LDA run on Fe2CoB2 (Immm) finished: magnetic moment = 0.70 μB per atom
PBEsol run on MnCuS2 (R-3m), with the lattice vectors of MnPdS2 finished: magnetic moment = 0.53 μB per atom
rSCAN run on FeGe2 (I4/mcm) finished: magnetic moment = 0.55 μB per atom
MS2 run on VBAsO (P4/nmm) finished: magnetic moment = 0.66 μB per atom
AM05 run on Mo4Cr3WMn4In4 (P-43m) finished: magnetic moment = 0.50 μB per atom
PBEsol run on CoNiFe6 (Cmmm), [010], [100] shear strain component = +2.25% finished: magnetic moment = 2.06 μB per atom
r²SCAN run on MnCo4Pt (P2/m), uniaxial strain ε = +4.5% along [100] finished: magnetic moment = 1.88 μB per atom
vdW-DF2 run on CrPt5 (P4/mmm), +1% (001) biaxial strain, out-of-plane dimension fixed (remark: doubtful) finished: magnetic moment = 0.40 μB per atom
r²SCAN run on Gd3Co2Zn (P4/mmm) finished: magnetic moment = 3.88 μB per atom
HSE06 run on Fe2Sb3 (R-3c), +1.5% biaxial strain in the (0001) plane finished: magnetic moment = 1.06 μB per atom
PBEsol run on HfTiCu3 (P4mm) finished: magnetic moment = 0.03 μB per atom
HSE12 run on Pt2PdNi3 (P3m1) finished: magnetic moment = 0.74 μB per atom
PBEsol run on PbSrCrSnO6 (F-43m), on the lattice of BaSrCrSnO6 finished: magnetic moment = 0.20 μB per atom
HSEsol run on CsCl-type TiAu, P = 2.5 GPa (remark: doubtful) finished: magnetic moment = 0.67 μB per atom
vdW-DF run on Mn4Fe3Ni (Fmmm) finished: magnetic moment = 1.47 μB per atom
r²SCAN+rVV10 run on Ag2Sb2MnTe6 (C2/m) finished: magnetic moment = 0.35 μB per atom
PBEsol+SOC run on GdSnO (P4/nmm) finished: magnetic moment = 2.31 μB per atom
WC run on CoNiPt2 (Pmmm), 17% unlike-species pairs, Pmmm ordering finished: magnetic moment = 0.81 μB per atom
PBEsol run on Co2NiAl (Fm-3m), -0.8% uniaxial strain along [111] finished: magnetic moment = 0.58 μB per atom
LDA+U run on Sc2VAlO6 (R3) finished: magnetic moment = 0.20 μB per atom
r²SCAN run on spinel CoNi2O4 (Fd-3m) finished: magnetic moment = 0.71 μB per atom
r²SCAN run on LiNi5 (R32), spins ferromagnetic finished: magnetic moment = 0.53 μB per atom
BLYP run on Cs3MoO8 (I-42m) finished: magnetic moment = 0.08 μB per atom
r²SCAN run on Ni5B2 (Cmmm), AFM stacking of FM (100) layers finished: magnetic moment = 0.00 μB per atom
rev-vdW-DF2 run on V3Ti2Se7Te3 (P3m1), with the lattice vectors of Hf3Ti2Se7Te3 finished: magnetic moment = 0.23 μB per atom
HSE06 run on In2PbFeCl6 (R-3), uniaxial strain ε = -0.8% along [11-20] finished: magnetic moment = 0.40 μB per atom
LDA+U run on beta-plutonium sesquioxide finished: magnetic moment = 2.00 μB per atom
GAM run on Sr2Co3O3S2 (Pbam) (remark: not the ground state) finished: magnetic moment = 0.81 μB per atom
LDA run on MnCo2B4 (Immm), up-down-up-down spin configuration finished: magnetic moment = 0.00 μB per atom
HLE17 run on ilmenite NiTiO3 (R-3), at 4 GPa finished: magnetic moment = 0.40 μB per atom; vs measured: NiTiO3 (R-3) at ambient pressure: saturation moment per atom = 0.446 μB (in a saturating field, 1.5 K, pulsed-field magnetisation)
HSE06 run on Nb5CoZn4 (P4/mmm) (remark: doubtful) finished: magnetic moment = 0.22 μB per atom
HSE06 run on CrPS3 (C2/m), with the lattice vectors of CrPSe3 finished: magnetic moment = 0.58 μB per atom